Simulation summary

Crystal & Symmetry & System & Method & Remark & Result & experimental value \\
\hline
CaCuO2 & P4/mmm & +3.6% shear strain between [001] and [100] & BLYP & - & density of states within about 0.2 eV of the Fermi energy 0.191 states/eV per atom; ⟨vF⟩ 6.379 10⁵ m/s; E(ε) − E(0) 1.678 meV/atom; τ 1.181 GPa & - \\
COTe & R3m, rhombohedral & - & HSE06+D3 & - & volume 30 Å³ per atom & - \\
ZrTe5 & Cmcm, orthorhombic & [001] axis strained uniaxially by +0.75% & revPBE0 & - & calculated Eg 0.5 eV & ZrTe5 (Cmcm): band gap = 0.01 eV (single crystal, approximate, chemical vapour transport grown, resistivity peak at 145 K) \\
Na2AlScTe4 & P2/m & - & PBEsol & - & bulk modulus K 36 GPa & - \\
tetragonal WO3 & P4/nmm, tetragonal & shear strain of +4.5% between the [100] and [001] directions & MACE-MPA-0 (machine-learned potential) & - & E(ε) − E(0) 5.577 meV/atom; τ 2.732 GPa & - \\
Ga4AlAs3Sb2 & Imm2, orthorhombic & - & HSE06 & - & cell parameter a 4.149 Å; lattice parameter b 4.150 Å; unit cell dimension c 29.24 Å; ρ_calc 5.107 g/cm³; average nearest-neighbour interatomic distance 2.526 Å; minimum distance from Al to its nearest neighbors 2.483 Å & - \\
Cd8SeS3Te4 & Pm & at 3 GPa & r2SCAN & - & volume 29 Å³ per atom & - \\
Ce2CoRuSi2 & P-4m2 & - & PBEsol+SOC & - & density of states within about 0.2 eV of the Fermi energy 1.738 states/eV per atom; max. atomic spin moment ms 0.573 Bohr magnetons; max. abs. orbital moment on a single atom 0.335 Bohr magnetons & - \\
Ag2CrS2F & P-3m1, trigonal & magnetic configuration: parallel & GAM & - & volume 18 Å³ per atom & - \\
tetragonal U3Si & - & - & MACE-MPA-0 (machine-learned potential) & - & volume 19 Å³ per atom & volume = 19.77 Å³/atom (diffraction) \\
C4H5BrClN3 & P-1, triclinic & at p = 1 GPa & LDA & doubtful & effective mass of electrons 3.76 mₑ & - \\
VNi5Cu2 & I4/mmm & +2.4% biaxial strain in the (001) plane & PBEsol & - & volume 11 Å³ per atom & - \\